Computed values

PET-OMat-S (machine-learned potential) gives CaMg4Y (space group P-6m2) a shear modulus (Hill average) of 18.65 GPa, a Young's modulus (Hill average) of 47.75 GPa, an elastic constant C11 of 63.91 GPa, an elastic constant C12 of 25.70 GPa, an elastic constant C13 of 21.37 GPa and an elastic constant C33 of 61.79 GPa.

RPBE predicts that CaLa2SnO6 (space group R-3) (remark: doubtful: it includes the strain energy of another functional's geometry) has an energy of formation of -2.64 eV/atom.

HSE06@PBE gives Ga2AlN3 (space group I-4m2) a calculated band gap of 3.77 eV. Experimentally, Ga2AlN3 (alloy, P63mc) has a band gap of 4.09 eV (film, photoluminescence peak).

LDA gives InCoTeSe (space group P3m1) a volume of 21.1 Å³/atom.

r²SCAN predicts that an ultrathin sheet of HfSeTe (+3.6% biaxial strain in its plane) has a calculated band gap of 0.42 eV.

LDA predicts that Na2CaSnO4 (space group C2/m) (-0.8% biaxial strain in the (010) plane) has a calculated band gap of 2.09 eV.

PET-OMat-S (machine-learned potential) predicts that HfWSi (space group P3m1) has a lowest optical phonon at the zone centre (negative if imaginary) of 109.5 cm⁻¹.

PBE+D3(BJ) predicts that Zn2SO4 (space group P2/c) (+1.5% biaxial strain in the (001) plane, other dimensions held) has a hole mass (harmonic mean over directions) of 0.682 m_e, an energy relative to the unstrained cell of 2.032 meV/atom and a mean in-plane stress, positive in tension of 1.896 GPa.

HSEsol predicts that BaTiO3 (space group I4/m) has a calculated smallest direct gap of 3.990 eV. When BaTiO3 (tetragonal, P4mm) is measured, the smallest direct gap is 3.05 eV (single crystal, 298 K, from k^2 extrapolation, optical absorption edge).

GGA-PBE predicts that Sr2PtO2S2 (space group Imm2) (-0.5% uniaxial strain along [001]) (remark: doubtful) has a density of states within about 0.2 eV of the Fermi level of 0.136 states/eV per atom.

GGA-PBE predicts that SnGeSi3 (space group R3m) has a volume of 24.1 Å³/atom.

GGA-PBEsol gives LuMg2 (space group Fd-3m) a volume of 24.2 Å³/atom.

GGA-PBEsol predicts that SiO2 (space group P6222) (+3% biaxial strain in the (11-20) plane) has a mean electron mass of 0.52 m_e. When SiO2 (amorphous) is measured, the electron mass is 0.5 m_e (film, tunnelling effective mass, thermally grown thin oxide, Fowler-Nordheim tunnelling).

LDA gives ordered GaTe0.5Se0.5 (space group R3m) (-2.4% biaxial strain in the (0001) plane) (remark: without LO-TO splitting) a top optical phonon of 305 cm-1.

rSCAN gives Tl3Cu5O4 (space group Cm) a calculated band gap of 0.39 eV.

GGA-PBEsol gives TiS2 (space group P-3m1) (+1.5% biaxial strain in the (0001) plane) (remark: doubtful) a density of states within about 0.2 eV of the Fermi level of 0.173 states/eV per atom.

PBE+D3(BJ) predicts that SnGe2Si3N8 (space group Pm) (+1% uniaxial strain along [001]) has an energy relative to the unstrained cell of 0.821 meV/atom and a uniaxial stress, positive in tension of 2.215 GPa.

GGA-PBE gives RuIrSi4 (space group P4/mmm) (+2% biaxial strain in the (110) plane, other dimensions held) (remark: doubtful) an energy relative to the unstrained cell of 13.18 meV/atom.

PBE+D3(BJ) predicts that MgCd2PAs (space group P3m1) (remark: without LO-TO splitting) has a top optical phonon of 231 cm-1.

rev-vdW-DF2 gives PbHgSe2 (space group R3m) (remark: doubtful) a mean electron mass of 0.07 m_e.

PET-OMAD-S (machine-learned potential) predicts that wurtzite CdSe (space group P63mc) (+1.2% biaxial strain in the (0001) plane) has a lowest optical phonon at the zone centre (negative if imaginary) of 32.96 cm⁻¹.

GGA-PBEsol predicts that ZrSi5C6 (space group P3m1) (on the lattice of TiSi5C6) has a calculated smallest direct gap of 1.010 eV.

PBE+D3(BJ) gives TaPtAs2Br2 (space group Pm) a density of states within about 0.2 eV of the Fermi level of 0.366 states/eV per atom.

GGA-PBEsol predicts that PbTiO2S (space group P4/mmm) has a volume of 15.1 Å³/atom.

rigid-ion Morse (force field) gives SnSi2O6 (space group C2) (at 3 GPa) a volume of 13.3 Å³/atom.

r²SCAN gives InBP2 (space group P-4m2) a bulk modulus of 101 GPa.

vdW-DF-cx predicts that AlF3 (space group Pm-3m) (-3% biaxial strain in the (001) plane, other dimensions held) has an energy relative to the unstrained cell of 25.29 meV/atom and a mean in-plane stress, positive in tension of -12.06 GPa.

r²SCAN gives Hf2TiVO8 (space group Cm) (-2.25% uniaxial strain along [001]) a longest distance from O to its first shell of neighbours of 2.512 Å and a mean transverse strain of 0.726 %.

SevenNet-l3i5+D3(BJ) (machine-learned potential) predicts that InGaPAs (space group Pmm2) (+2.4% uniaxial strain along [010]) has a lowest optical phonon at the zone centre (negative if imaginary) of 78.41 cm⁻¹.

GGA-PBEsol predicts that Pt2Ni2GeSi3 (space group Pm) (+1.6% biaxial strain in the (100) plane) (remark: doubtful) has an energy relative to the unstrained cell of 5.117 meV/atom.

r²SCAN predicts that TiMoSi2 (space group Pmm2) has a longest distance from Mo to its first shell of neighbours of 3.119 Å.

GFN1-xTB (tight binding) predicts that GaB4N3As2 (space group Cm) (remark: doubtful: it relaxed to a cell whose proportions differ from the given one's by over 8%) has a mean electron mass of 1.01 m_e.